First-principles data

Mg3CdZn2O6 (space group Cm) by MACE-MPA-0 (machine-learned potential) → formation energy per atom -2.1 eV atom⁻¹
Mg2Mn2SeTe3 (space group P3m1) by DFT (PBE) (remark: not the ground state) → V/N 24 Å^3/atom
marcasite-type RuP2 (space group Pnnm) by AM05 → conduction-band effective mass 0.64 m₀
Ga$_{3}$AlAs$_{3}$Sb (space group #8), shear strain of +5.4% between the [010] and [100] directions by DFT (PBEsol) → calculated lowest direct band-gap energy E$_{dir}$ 0.255 eV
SnSi3C2Ge2 (space group Pm), at 20 GPa by r2SCAN meta-GGA → cell length a 4.677 Å, lattice parameter b 2.983 Å, lattice constant c 7.810 Å, density 5.674 g/cm³, average nearest-neighbor distance 2.000 Å, shortest center-to-vertex distance in the C coordination polyhedron 1.801 Å
Sn6C5Ge (space group P3m1), at 8 GPa by DFT-LDA → dilatation ΔV/V -5.773 %
Al2B2N3P (space group Pmm2) by DFT (PBEsol) (remark: doubtful) → orientationally averaged effective hole mass (harmonic average) 0.947 m₀
SnSSe (space group #10), uniaxial strain ∥ [001]: +3%, transverse dimensions constant by PBE+D3(BJ) (remark: without LO-TO splitting) → highest-frequency Γ mode without LO–TO splitting 294 cm^-1
NbAl$_{5}$ (space group #182), uniaxial strain ε = -1.6% along [0001] by AM05 → V/N 16 Å^3/atom
SrLuCuS$_{3}$ (space group #63), (001) biaxial strain, ε = -1.5% by PET-OMAD-S (machine-learned potential) → V/N 20 Å^3/atom; vs measured: unstrained SrLuCuS3 (Cmcm): volume = 21.15 Å³/atom (298 K, diffraction)
CoPb3S4 (space group Cmmm) by SevenNet-0 (machine-learned potential) (remark: not the ground state) → incompressibility 48 GPa
W$_{3}$HfO$_{8}$ (space group #10) by DFT (PBE) (remark: without LO-TO splitting) → highest-frequency Γ mode without LO–TO splitting 729 cm^-1